Calculated properties

Q: What does DFT (PBE) give for the (100) surface of TiO2-II (space group Pbcn) (6.8 Å film)?
A: The calculated band gap is 2.47 eV.
Experiment gives TiO2 (Pbcn) a band gap of 3.18 eV (powder, nanostructure, valence-loss EELS and UV-VIS diffuse reflectance).

Task: estimate the r2SCAN+rVV10 result for a sheet of MoPtS3Se (space group Pm) (1 layer).
Answer: largest spin moment on one atom 0.000 μB